DFT results

Ca2CdNiO6 (calcium cadmium nickel oxide) (P4/mmm, tetragonal) by SevenNet-l3i5 (machine-learned potential) (remark: without LO-TO splitting) -> top zone-centre optical mode 846 cm⁻¹
Cd4HgS5 (cadmium mercury sulfide) (R3m, rhombohedral) by Stillinger-Weber (force field) (remark: without LO-TO splitting) -> top zone-centre optical mode 380 cm⁻¹
InGa5Sc2N8 (indium gallium scandium nitride) (P-42m, tetragonal) by MACE-MPA-0 (machine-learned potential) (remark: without LO-TO splitting) -> top zone-centre optical mode 661 cm⁻¹
Al2CS (R3m, rhombohedral) by PET-MAD-S 1.6 (machine-learned potential) (remark: without LO-TO splitting) -> top zone-centre optical mode 743 cm⁻¹
ScInN2 (P4/mmm), -3% uniaxial strain along [110] by DFT (PBEsol) (remark: without LO-TO splitting) -> top zone-centre optical mode 520 cm⁻¹
HfZrN (Cmmm), +2% uniaxial strain along [010] by r2SCAN meta-GGA (remark: without LO-TO splitting) -> top zone-centre optical mode 549 cm⁻¹
α-NiS (P63/mmc) by DFT (PBEsol) (remark: without LO-TO splitting) -> top zone-centre optical mode 291 cm⁻¹ [experiment: NiS (R3m): highest zone-centre phonon = 370 cm⁻¹ (Raman)]
KLaRu2O6 (potassium lanthanum ruthenium oxide) (Imm2, orthorhombic) by MACE-MPA-0 (machine-learned potential) (remark: without LO-TO splitting) -> top zone-centre optical mode 579 cm⁻¹
NbTaCSi (R3m, rhombohedral) by SevenNet-l3i5 (machine-learned potential) (remark: without LO-TO splitting) -> top zone-centre optical mode 549 cm⁻¹
In2PN (P-4m2) by DFT-LDA (remark: without LO-TO splitting) -> top zone-centre optical mode 443 cm⁻¹
SnO, sheet, -1.6% biaxial strain in its plane by DFT (PBEsol) (remark: without LO-TO splitting) -> top zone-centre optical mode 581 cm⁻¹
Pb2GaVO6 (lead gallium vanadium oxide) (Pmm2, orthorhombic) by SevenNet-l3i5 (machine-learned potential) (remark: without LO-TO splitting) -> top zone-centre optical mode 876 cm⁻¹
Pt-Li compound PtLi (Pm-3m, cubic) by optB86b-vdW (remark: without LO-TO splitting) -> top zone-centre optical mode 441 cm⁻¹
CaTiO3 (calcium titanium oxide) (R-3, rhombohedral) by DFT (PBEsol) (remark: without LO-TO splitting) -> top zone-centre optical mode 691 cm⁻¹
TeSe5 (C2, monoclinic), at a pressure of 1.5 GPa by PET-OMAD-S+D3(BJ) (machine-learned potential) (remark: without LO-TO splitting) -> top zone-centre optical mode 213 cm⁻¹
scheelite-type CaMoO4 (I41/a) by DFT (PBEsol) (remark: without LO-TO splitting) -> top zone-centre optical mode 879 cm⁻¹ [experiment: highest zone-centre phonon = 877 cm⁻¹ (Raman spectroscopy)]
delta-YH2 by AM05 (remark: without LO-TO splitting) -> top zone-centre optical mode 1110 cm⁻¹
InGaTe3 (indium gallium telluride) (P6_3/mmc, hexagonal) by DFT (PBEsol) (remark: without LO-TO splitting) -> top zone-centre optical mode 210 cm⁻¹
ZnSiN2 (R3m, rhombohedral) by DFT (PBE) (remark: without LO-TO splitting) -> top zone-centre optical mode 989 cm⁻¹
Ti-Mo-Co-Pt compound TiMoCoPt (F-43m, cubic) by DFT (PBE) (remark: not the ground state; without LO-TO splitting) -> top zone-centre optical mode 227 cm⁻¹
HfNiGe (hafnium nickel germanide) (F-43m, cubic), +2% equibiaxial strain in (001) by DFT (PBE) (remark: without LO-TO splitting) -> top zone-centre optical mode 230 cm⁻¹
CdZnO2 (cadmium zinc oxide) (P3m1, trigonal), +2.4% equibiaxial strain in (0001) by DFT (PBE) (remark: without LO-TO splitting) -> top zone-centre optical mode 502 cm⁻¹
SrAg2Si2 (I4/mmm), +2% biaxial strain in the (001) plane by PET-MAD-S 1.6 (machine-learned potential) (remark: without LO-TO splitting) -> top zone-centre optical mode 406 cm⁻¹
InGaSe2 (indium gallium selenide) (P4/mmm, tetragonal) by PW91 (remark: without LO-TO splitting) -> top zone-centre optical mode 149 cm⁻¹
cubic WC, biaxially strained by -1.5% in the (110) plane, cell otherwise fixed by DFT (PBEsol) (remark: without LO-TO splitting) -> top zone-centre optical mode 487 cm⁻¹
MgZn4CdSe6 (C2) by MACE-MPA-0 (machine-learned potential) (remark: without LO-TO splitting) -> top zone-centre optical mode 271 cm⁻¹
Ca-Zn-Ga compound CaZn2Ga2 (P4/nmm, tetragonal) by SevenNet-l3i5 (machine-learned potential) (remark: without LO-TO splitting) -> top zone-centre optical mode 229 cm⁻¹
LiInTe2 (lithium indium telluride) (P3m1, trigonal), +2.25% equibiaxial strain in (0001) by DFT (PBEsol) (remark: without LO-TO splitting) -> top zone-centre optical mode 347 cm⁻¹
In2GaSb3 (indium gallium antimonide) (Imm2, orthorhombic), +1.2% [100] uniaxial strain by PET-OMat-S (machine-learned potential) (remark: without LO-TO splitting) -> top zone-centre optical mode 191 cm⁻¹
ZnTe (zinc telluride) (P6_3mc, hexagonal) by DFT (PBEsol) (remark: without LO-TO splitting) -> top zone-centre optical mode 196 cm⁻¹ [experiment: ZnTe (zinc blende, F-43m): highest zone-centre phonon = 177 cm⁻¹ (single crystal, 300 K, off-resonance Raman)]
WSnO4 (tungsten tin oxide) (Cmmm, orthorhombic) by PET-OMAD-S (machine-learned potential) (remark: without LO-TO splitting) -> top zone-centre optical mode 652 cm⁻¹ [experiment: WSnO4 (Pnna): highest zone-centre phonon = 778 cm⁻¹ (powder, micro-Raman spectroscopy)]
Mg2PCl (R3m), -1.2% biaxial strain in the (0001) plane by DFT (PBE) (remark: without LO-TO splitting) -> top zone-centre optical mode 409 cm⁻¹